At the HSEsol level, CuAg2SbTe4 (I-42m) shows a crystallographic density Dx of 6.25 g/cm^3 and an energy above the lowest-energy combination of other phases of 51 meV/atom.

At the DFT (r2SCAN) level, rhodium germanide (Pnma) shows a net magnetization of 0.00 Bohr magnetons per atom.

At the r2SCAN, averaged at 300 K, over all directions level, MgTe (F-43m) shows a mean hole effective mass mh* of 0.98 m₀.

At the TASK level, the copper magnesium indium sulfide Cu2MgIn2S5 (Cm) shows a calculated electronic band gap of 1.04 eV.

At the DFT (r2SCAN) level, the Lu-Ag-Sn compound LuAgSn (P-62m) shows a crystallographic density Dx of 9.87 g/cm^3, an energy above the lowest-energy combination of other phases of 15 meV/atom, a cohesive energy of 4.02 eV/atom and a DOS at EF of 0.13 per eV per atom.

According to anisotropic Eliashberg theory in r2SCAN, the erbium copper aluminum silicide Er3CuAl3Si2 (P-62m) has an anisotropic Migdal–Eliashberg critical temperature Tc (r²SCAN, SOC-corrected where applicable) of 0.4 K.

At the AMSET (on r2SCAN+U's bands) level, ilmenite-type VCuO3 (R-3) shows an electron drift mobility in the photodiode of 8.8 cm² V⁻¹ s⁻¹ and a hole mobility in the photodiode of 3.2 cm² V⁻¹ s⁻¹.

At the DFT (r2SCAN) level, the (311) surface of spinel CdIn2O4 (Fd-3m) (remark: may be polar) shows an E_surf of 1.35 J/m^2.

According to DFT (r2SCAN), aluminum nitride has a lattice contribution to the thermal conductivity at room temperature, maximized over direction (Boltzmann equation, r2SCAN functional) of 341.69 W m-1 K-1.

At the r2SCAN+rVV10 level, Be2PN3 (Cmc2_1) shows a ΔHf of -1.23 eV/atom.

At the DFT (r2SCAN) level, ZnIn3AsSe4 (P1) shows a lattice contribution to the thermal conductivity at room temperature, maximized over direction (Boltzmann equation, r2SCAN functional) of 5.82 W m-1 K-1.

According to Boltzmann equation in r2SCAN, with O's mass set to 71, GaGeO3 (P-31m) (temperature: 600, mass of: O, mass: 71.0) has a Tr(κph)/3 at T = 600 K from the phonon Boltzmann equation at the r2SCAN level, with one atomic species assigned a different mass of 7.71 W m-1 K-1, a maximum directional κL at 600 K from the r2SCAN phonon Boltzmann transport equation with one element's mass modified of 8.82 W m-1 K-1, a lowest directional κL at 600 K (r2SCAN, phonon BTE, mass of one element altered) of 5.48 W m-1 K-1, a r2SCAN-BTE phonon thermal conductivity anisotropy factor (highest/lowest direction) at 600 K after changing the atomic mass of one element of 1.61, a κ_lat (avg., isotopically pure, 600 K, r2SCAN-BTE, mass of one element modified) of 7.74 W m-1 K-1 and a mean relative phonon linewidth at 600 K (BTE, r2SCAN, one element's mass changed) of 2.10 %.

At the DFT (r2SCAN) level, the strontium lead nitride Sr9Pb3N2 (P-3m1) shows a maximum on-site magnetic moment of 0.02 μB, a saturation magnetic polarisation Js of 0.02 T and an unsigned degree of spin polarisation at EF of 20 %.

At the isotropic Eliashberg theory in r2SCAN level, the La-Os compound La3Os (Pnma) shows a superconducting transition temperature from isotropic Eliashberg theory of 6.2 K.

At the DFT (r2SCAN) level, dolomite calcium magnesium carbonate (R-3) shows a net magnetization of 0.00 Bohr magnetons per atom.

At the r2SCAN, from the optical spectrum level, Ba2O (P4/nmm) shows a Drude plasma energy ħω_p of 1.00 eV.

At the DFT (r2SCAN) level, the (31-1) surface of Sc2Ti2N3 (C2/m) shows an electron work function of 3.05 eV.

At the hybrid DFT (HSE06) level, double perovskite barium lutetium tantalate shows a net magnetization of 0.00 Bohr magnetons per atom.

At the hybrid DFT (HSE06) level, barium metasilicate (I4_1/a) shows a cell volume per atom of 13.9 Å3/atom.

At the r2SCANh level, CaNb6O16 (Amm2) shows a ΔHf of -2.97 eV/atom.

At the r2SCAN+rVV10 level, a (10-11) slab of silver tin selenide AgSn2Se3 (P-3m1) shows an E_surf of 0.45 J/m^2.

According to r2SCAN+U, MoO2 (Pnma) has a crystallographic density Dx of 5.95 g/cm^3, an energy above the lowest-energy combination of other phases of 83 meV/atom and a DOS at EF of 0.06 per eV per atom. In the lab, MoO2 (monoclinic, P21/c) shows a density of 6.34 g/cm³.

According to harmonic phonons in HSE06 (as a correction to r2SCAN's), magnesium niobate (P4_2/mnm) (element: O) has a wavenumber of the lowest-lying q = 0 optical phonon at the HSE06 level (negative for an unstable mode) of -120 cm^-1, a maximum HSE06 phonon frequency at Γ (no NAC) of 885 cm^-1, a lowest phonon frequency at cell-doubling wavevectors (HSE06, negative if imaginary) of -125 cm^-1, a wavenumber of the largest imaginary mode at the HSE06 level (written as negative, 0 if absent) of -125 cm^-1 and a HSE06 maximum phonon frequency ω_max of 885 cm^-1. Measurements on MgNb2O6 (Pbcn) find a highest zone-centre phonon of 906.8 cm⁻¹ (powder, doped, Raman).

According to HSE06 with spin-orbit coupling, the scandium tantalum nitride ScTaN2 (P6_3/mmc) has a HSE06 band gap including spin–orbit coupling of 0.16 eV and an E_inv (HSE06, negative for inverted bands) of 0.18 eV.